Computed values

PBEsol+DMFT run on MoPt2Si3 (Pmc21), manganese at the platinum position (Mn_Pt) (5-fold site), 25% Mn doping finished: highest long-lived on-site d-electron moment in the paramagnetic (PM) phase = 2.546 Bohr magnetons, highest instantaneous on-site magnetic moment of the d electrons = 2.896 Bohr magnetons
PBEsol run on Ni7PtAl4 (Pm) finished: DOS near EF (about ±0.4 eV) = 0.594 states/eV per atom, modulus of rigidity (Hill average) = 67.27 GPa, modulus of elasticity (Hill average) = 181.0 GPa, maximum phonon frequency at Γ (simulation cell) = 376.0 cm-1, energy relative to the composition-weighted average of Pt2Al and Ni2Al in their Pnma forms = -3.732 meV per atom, Poisson's ratio (Hill) = 0.345
HISS run on Y5RhAu4 (P4/mmm) finished: DOS near EF (about ±0.4 eV) = 0.476 states/eV per atom
PBEsol run on Mg2ZnSi, film with its surfaces parallel to the (010) planes, thickness ≈ 8 Å, indices referred to the ordered cell finished: length of lattice vector a = 3.986 angstrom, b-axis length = 9.538 angstrom, average nearest-neighbour interatomic distance = 2.549 angstrom, out-of-plane distance between the outermost atoms = 6.066 angstrom
HSE06 run on Sc4SbTe3 (Cmmm), neutral missing scandium atom (V_Sc) (next to 1 Sb and 5 Te), 32-atom host supercell finished: DOS near EF (about ±0.4 eV) = 0.469 states/eV per atom
r²SCAN run on Ga2Al5N7 (Imm2), oxygen at the nitrogen position (O_N) (site 2 of 4), 14.3% O doping (remark: doubtful: the cells may differ in a second way, such as a distortion that only some of them made, so their differences needn't come from the stated change) finished: calculated widest gap in the density of states around EF = 2.730 eV, calculated HOMO-LUMO energy gap ΔEHL = 0.000 eV
r2SCAN+D3(BJ)-ATM run on Sr4MoVO8 (Cmmm), neutral missing oxygen atom (Va_O) (next to 1 V), 28-atom simulation cell, with respect to the elemental phases finished: defect formation energy = 5.7 eV
PBEsol run on gersdorffite-Pca21 (nickel sulfarsenide), (010) face, film thickness 16.8 Å finished: specific surface energy = 0.8 J/m2
r2SCAN+rVV10 run on enargite (Cu3AsS4) finished: calculated widest gap in the density of states around EF = 0.981 eV, calculated HOMO-LUMO energy gap ΔEHL = 0.143 eV [measured: band gap = 1.24 eV]
vdW-DF run on CoSn8 (P31m), neutral Sn interstitial, 27-atom cell, Co-rich (remark: doubtful: it includes the strain energy of another functional's geometry) finished: defect formation energy = 1.6 eV
HSE06 run on WSnS2Se2, Te substituting for Se (2-fold site) in a sheet, 12.5% Te (remark: doubtful) finished: vacuum work function = 5.9 eV
r²SCAN run on CdSc2In (C2/m) finished: DOS near EF (about ±0.4 eV) = 0.713 states/eV per atom, modulus of rigidity (Hill average) = 33.79 GPa, modulus of elasticity (Hill average) = 88.01 GPa, Poisson's ratio (Hill) = 0.302, polycrystalline longitudinal sound velocity = 4.470 km s⁻¹, transverse wave speed cT in a polycrystalline solid = 2.380 km s⁻¹
HSE06+D3(BJ) run on ordered Hf0.6Zr0.4S0.2Se1.8 (P3m1), neutral hafnium on the zirconium site (Hf_Zr) (site 2 of 2), 45-atom host supercell finished: calculated widest gap in the density of states around EF = 1.047 eV, calculated HOMO-LUMO energy gap ΔEHL = 1.047 eV
optPBE-vdW run on strontium iron niobate (Sr2FeNbO6) (Fm-3m), cadmium at the iron position (Cd_Fe), 1/4 substitution (remark: doubtful: it includes the strain energy of another functional's geometry) finished: substitution energy E_sub = 2.4 eV
r2SCAN0 run on HfV2MoO10 (Pmn21), niobium at the vanadium position (Nb_V) (site 2 of 2), 1/4 substitution finished: calculated widest gap in the density of states around EF = 4.643 eV, calculated HOMO-LUMO energy gap ΔEHL = 4.643 eV
LDA+U run on MgV2O2F8, neutral missing fluorine atom (Va_F) (site 2 of 3) in a sheet, 26-atom host supercell (remark: doubtful) finished: E_vac − E_VBM = 7.0 eV
SG4 run on Pd8Al (I4/mmm), (001) surface, 7.7 Å film finished: DOS near EF (about ±0.2 eV) = 1.236 states/eV per atom
r2SCAN+SOC run on Mg3La3Ir2Au(10-10) slab (P-62m), film thickness 6.5 Å (remark: doubtful: it includes the strain energy of another functional's geometry) finished: specific surface energy = 1.0 J/m2
r²SCAN run on copper(I) tetracyanoborate (CuBC4N4) (P-43m), vanadium at the copper position, 1/4 substitution finished: length of lattice vector a = 5.409 angstrom, average distance from the impurity site to the 4 nearest atoms = 1.996 angstrom, per-atom volume change ΔV/V0 = 1.346 %
r²SCAN run on ZrNb2CrC4(11-20) slab (R3m), film thickness 6.3 Å (remark: doubtful) finished: specific surface energy = 3.1 J/m2
r²SCAN run on ordered Cd0.25Hg0.75Sn0.5Si0.5P2 (C2) finished: ρ = 5.571 g/cm^3, average nearest-neighbour interatomic distance = 2.345 angstrom, length of lattice vector a = 8.170 angstrom, b-axis length = 11.20 angstrom, lattice parameter c = 8.180 angstrom, lattice parameter β (conventional cell) = 90.00 deg
r²SCAN run on TaSi2C3(100) slab (I-4m2), film thickness 9.5 Å finished: specific surface energy = 1.9 J/m2
r²SCAN run on BeCdO2 (I-42d) finished: atomic volume = 10 Å³/atom
SOGGA run on ordered TaPtSi0.5Ge0.5 (Pm) finished: DOS near EF (about ±0.4 eV) = 0.326 states/eV per atom, energy relative to the composition-weighted average of TaPtGe and TaPtSi in their P21/m forms = 7.710 meV per atom